Simulation summary

Measurements on bulk Li2O (Fm-3m) find a band gap of 8.0 eV. With HISS, we obtain for alpha-dilithium oxide (3 1 1) (5.5 Å film) a calculated bandgap of 4.05 eV.
Experimentally, bulk CrSbS3 (Pnma) has a band gap of 0.9 eV (resistivity against temperature). With HSE06, we obtain for chromium antimony trisulfide (0 0 1) (Pnma) (6.3 Å film) a calculated bandgap of 2.06 eV.
Calculations on La2PdAgGe2 (11-20) (P-6m2) (4.4 Å film) with r²SCAN yield a calculated bandgap of 0.00 eV.
Calculations on YSc2Al (1 1 0) (P4mm) (4.7 Å film) with LDA yield a calculated bandgap of 0.00 eV.
When CdO (Fm-3m) is measured, the optical gap is 2.3 eV (direct). Calculations on cadmium monoxide (I4/mcm) with r2SCAN+rVV10 (remark: doubtful: the gap is so narrow that the bands may be crossed or inverted) yield a calculated bandgap of 0.02 eV.
When MoAs2 (C2/m) is measured, the band gap is 0 eV (a metal, no gap). With HSE06, we obtain for molybdenum diarsenide (C2/m) a calculated bandgap of 0.00 eV.
Calculations on Zr6GeBi2 (10-10) (P-62m) (13.2 Å film) with r²SCAN yield a calculated bandgap of 0.00 eV.
Calculations on Ti4Ir3 (0001) (P63/m) (11.0 Å film) with HSE06 yield a calculated bandgap of 0.00 eV.
With HSEsol, we obtain for CsNaPo (P4/nmm) a calculated bandgap of 1.95 eV.
With PBEsol+DMFT, we obtain for RuIrCo3 (0 1 0) (Imm2) (3.5 Å film) a calculated bandgap of 0.00 eV.
With HSE06, we obtain for In5AlP6 (Pm) a calculated bandgap of 1.75 eV.
Calculations on a (110)-cut slab of V4WRu (about 8 Å thick) with HSE06 yield a calculated bandgap of 0.00 eV.
With HISS+SOC, we obtain for RbMgAgTe2 (I-4m2) a calculated bandgap of 2.40 eV.
Calculations on Mn2PtCu (F222) with SOGGA11 (remark: not the ground state) yield a calculated bandgap of 0.00 eV.
Calculations on La4Ir2Rh (1 1 0) (C2/m) (12.2 Å film) with HSE06 yield a calculated bandgap of 0.00 eV.
Calculations on Ba2Mg6Sn3 (10-10) (P-62m) (7.6 Å film) with MVS yield a calculated bandgap of 0.00 eV.
With rev-vdW-DF2, we obtain for CuIn2AsS2 (1 0 0) (I-4m2) (6.1 Å film) a calculated bandgap of 0.00 eV.
With rev-vdW-DF2, we obtain for the (101) surface of PdAgSn4 (P4/mmm) (11.4 Å film) a calculated bandgap of 0.00 eV.
As measured, bulk CeTi2O6 (C2/m) has a band gap of 2.7 eV. Calculations on CeTi2O6 (11-20) (P-31m) (5.1 Å film) with r²SCAN yield a calculated bandgap of 1.80 eV.
Calculations on the (010) surface of CaNi2P4 (Fddd) (11.5 Å film) with PBEsol yield a calculated bandgap of 0.00 eV.
With HSE06, we obtain for the (100) surface of Pd4Au4Ag (I4/mmm) (4.2 Å film) a calculated bandgap of 0.00 eV.
Calculations on BaV2MoO8 (C2/m) with PBEsol+DMFT yield a calculated bandgap of 0.00 eV.
Experiment gives bulk SiO2 (quartz, P3121) a band gap of 9.0 eV (approximate). With HSE06, we obtain for the (101) surface of α-cristobalite SiO2 (P41212) (12.3 Å film) a calculated bandgap of 7.33 eV.
With PBEsol, we obtain for Rb2P2MnS6 (P21/c) a calculated bandgap of 0.86 eV.